HgS2Zn in #156 / optB88-vdW / atomic volume 22.9 Å³ per atom
MoS4W in #187 / GFN1-xTB (tight binding) (remark: doubtful: it relaxed to a cell whose proportions differ from the given one's by over 8%) / effective mass of electrons 0.85 m₀
ReS3SeV in #156, fixed MoReS3Se cell / PBE+D3(BJ) / calculated E_gap 0.00 eV
Al2AsP in #156, fixed Ga2PAs cell / GFN1-xTB (tight binding) / Hill-averaged shear modulus GH 29.97 GPa / VRH-averaged elastic modulus E 73.76 GPa / elastic tensor component C11 89.55 GPa / elastic tensor component C12 30.05 GPa / elastic tensor component C13 17.02 GPa / elastic tensor component C33 103.5 GPa
HfO6Pb2Ti in #99 / DFT (PBE) / calculated direct band gap 2.853 eV
CsI5PbSn in #69 / PBE0 / calculated direct band gap 3.272 eV
AgAl3Sn in #8 / DFT (PBE) / calculated E_gap 0.00 eV
N3Ta2Zr in #174 / DFT (PBE) / density 11.29 g cm⁻³ / mean nearest-neighbour (NN) spacing 2.106 Å / a-axis length 5.318 Å / cell length c 2.972 Å / average distance from the Zr site to its 6 nearest neighbors 2.263 Å
HfSi4TiW2 in #6 / r2SCAN meta-GGA / calculated E_gap 0.00 eV
GeSi2Sn in #160, uniaxial strain ε = +0.8% along [1-100] / DFT (PBEsol) / E_strained − E_unstrained 0.456 meV atom⁻¹ / uniaxial stress (tension positive) 0.851 GPa
Al4W in #87 / DFT (PBE) / calculated E_gap 0.00 eV
CN2Nb4 in #139 / WC / DOS near EF (about ±0.2 eV) 0.472 states/eV per atom
chalcopyrite MgSiAs2 in I-42d / PW91 / effective mass of electrons 0.36 m₀
O2PbZn in #129 / r2SCAN meta-GGA / harmonic mean of the directional hole effective masses 0.803 m₀
barium hydride chloride in #129 / PET-OMAD-S (machine-learned potential) / atomic volume 22.4 Å³ per atom [lab value: volume 23.29 Å³/atom (diffraction)]
SnSi7C8 in P3m1, +3% uniaxial strain along [11-20] / GFN1-xTB (tight binding) / calculated direct band gap 2.434 eV
CdSnZn in #187, 8 GPa / DFT (PBEsol) / atomic volume 19.2 Å³ per atom
Ni3Cu3Sn2 in R-3m / AM05 (remark: doubtful: it includes the strain energy of another functional's geometry) / ΔHf -0.10 eV per atom
Fe8Co5Ni3 in P2/m / EAM (force field) (remark: doubtful: it relaxed to a cell whose proportions differ from the given one's by over 8%) / atomic volume 11.4 Å³ per atom
hexagonal diplatinum silicide, 5 GPa / optB88-vdW / DOS near EF (about ±0.2 eV) 0.213 states/eV per atom
tungsten mononitride in #186, (0001)-plane biaxial strain: +1% / r2SCAN meta-GGA / a-axis length 2.932 Å / cell length c 6.397 Å / density 13.79 g cm⁻³ / mean nearest-neighbour (NN) spacing 1.993 Å / min. W–1NN distance 1.993 Å / longest W bond length in the first coordination shell 2.078 Å [lab value: unstrained WN (phase not stated): density 15940 kg/m³]
Mg3O4Zn in #10 / DFT (PBE) / calculated E_gap 2.72 eV
GeO8SiZn4 in #82, uniaxial strain ε = +1.5% along [100] / DFT (PBE) (remark: doubtful) / harmonic mean of the directional hole effective masses 3.104 m₀
tetragonal BTO, uniaxial strain ε = -1% along [001] / DFT (PBE) / a-axis length 4.005 Å / cell length c 4.185 Å / density 5.769 g cm⁻³ / mean nearest-neighbour (NN) spacing 2.096 Å / min. O–1NN distance 1.820 Å / longest O bond length in the first coordination shell 2.011 Å [lab value: unstrained BaTiO3 (P4mm): density 6.02 g/cm³ (300 K); unstrained BaTiO3 (tetragonal perovskite, P4mm): a = 3.99, c = 4.04 Å]
LaNaO6Pb2 in #38 / SevenNet-0 (machine-learned potential) (remark: without LO-TO splitting) / highest Γ-point phonon frequency 586 1/cm
GeO4Si in #65 / GW (G0W0@PBE) / calculated direct band gap 5.545 eV
Al2GaN4Sc in #6 / PW91 (remark: doubtful) / harmonic mean of the directional hole effective masses 1.528 m₀
orthorhombic lanthanum dititanate in #36, (001)-plane biaxial strain: +2% / DFT (PBEsol) / atomic volume 12.7 Å³ per atom [lab value: unstrained La2Ti2O7 (P21): volume 12.65 Å³/atom (diffraction)]
CuNaO in #123 / PBE+D3 / atomic volume 14.8 Å³ per atom [lab value: CuNaO (I4/m): volume 15.31 Å³/atom (diffraction)]
CoGeW in #189, AFM, alternating (0001) planes / LDA (VWN) (remark: doubtful: it includes the strain energy of another functional's geometry) / E − E(FM start) -16.31 meV per Co atom
rutile titania / AM05 / calculated E_gap 1.92 eV [lab value: band gap 3.0 eV (rutile, bulk)]
GaSbTe3, 2D sheet / DFT (PBEsol) / mean nearest-neighbour (NN) spacing 2.845 Å / thickness excluding van der Waals radii 7.208 Å / a-axis length 4.033 Å / length of lattice vector b 7.104 Å / average distance from the Ga site to its 6 nearest neighbors 2.877 Å